| Crystal | Space group | System | Functional | Result | observed |
|---|---|---|---|---|---|
| CdBiS2Cl | Pnma | - | DFT-PBEsol | lattice parameter along the a axis 9.362 angstrom; cell parameter along the b axis 3.952 angstrom; unit cell dimension c 12.51 angstrom; ρ_calc 6.043 g cm⁻³; mean NN distance 2.600 angstrom; shortest nearest-neighbor distance 2.547 angstrom | a = 9.541, b = 3.97, c = 12.545 Å (293 K, diffraction, on the paper's own axes) |
| Zr2NbN3 | P-3m1 | C substituting for N (next to 6 Zr), 1 in 12 | DFT-PBEsol | lattice parameter along the a axis 3.185 angstrom; unit cell dimension c 7.789 angstrom; ⟨d⟩ from the doped site to its 6 NNs 2.269 angstrom; change in cell volume per atom 0.648 % | - |
| ordered LiTa0.5Nb0.5O3 | R3 | point defect Pb_Li (site 1 of 2), 1 out of 8 | DFT-PBE | lattice parameter along the a axis 5.338 angstrom; unit cell dimension c 13.92 angstrom; ⟨d⟩ from the doped site to its 6 NNs 2.528 angstrom; change in cell volume per atom 5.537 % | - |
| ordered GaSe0.5S0.5 | R3m | - | PBE+D3(BJ) | lattice parameter along the a axis 3.682 angstrom; unit cell dimension c 23.43 angstrom | - |
| HfNbCN | P4/mmm | point defect P_C, x_P = 12.5% | DFT-PBE | lattice parameter along the a axis 3.209 angstrom; unit cell dimension c 4.612 angstrom; ⟨d⟩ from the doped site to its 6 NNs 2.454 angstrom; change in cell volume per atom 3.163 % | - |
| Hf2W2C3 | R-3m | point defect P_C (next to 3 Hf and 3 W), 1 out of 12 | DFT-PBE | lattice parameter along the a axis 3.208 angstrom; unit cell dimension c 31.09 angstrom; ⟨d⟩ from the doped site to its 6 NNs 2.414 angstrom; change in cell volume per atom 3.167 % | - |
| ScInAlAs3 | P3m1 | point defect C_As (next to 3 In and 3 Sc), x_C = 16.7% | DFT-PBEsol | lattice parameter along the a axis 3.683 angstrom; unit cell dimension c 9.500 angstrom; ⟨d⟩ from the doped site to its 6 NNs 2.398 angstrom; change in cell volume per atom -8.208 % | - |
| Cd4S3Se | P3m1 | - | DFT-PBEsol | lattice parameter along the a axis 4.176 angstrom; unit cell dimension c 13.61 angstrom | - |
| ordered In0.4Ga0.2Al0.4P | Cm | point defect S_P (site 3 of 5), 1 out of 15 | DFT-r2SCAN | lattice parameter along the a axis 6.945 angstrom; cell parameter along the b axis 3.993 angstrom; unit cell dimension c 16.39 angstrom; ⟨d⟩ from the doped site to its 4 NNs 2.493 angstrom; change in cell volume per atom 0.337 % | - |
| ordered Ti2In0.5Al0.5C | P-6m2 | point defect N_C, 1 out of 8 | DFT-PBEsol | lattice parameter along the a axis 3.068 angstrom; unit cell dimension c 13.78 angstrom; ⟨d⟩ from the doped site to its 6 NNs 2.080 angstrom; change in cell volume per atom -0.677 % | - |
| InGaAlN3 | Imm2 | - | DFT-PBEsol | lattice parameter along the a axis 3.255 angstrom; cell parameter along the b axis 3.258 angstrom; unit cell dimension c 13.90 angstrom | - |
| Ni2CuAl3 | P4mm | point defect Mn_Ni (next to 9 Al, 1 Cu and 4 Ni), 1 out of 8 | DFT-PBEsol | lattice parameter along the a axis 3.000 angstrom; unit cell dimension c 8.236 angstrom; ⟨d⟩ from the doped site to its 14 NNs 2.697 angstrom; change in cell volume per atom 0.066 % | - |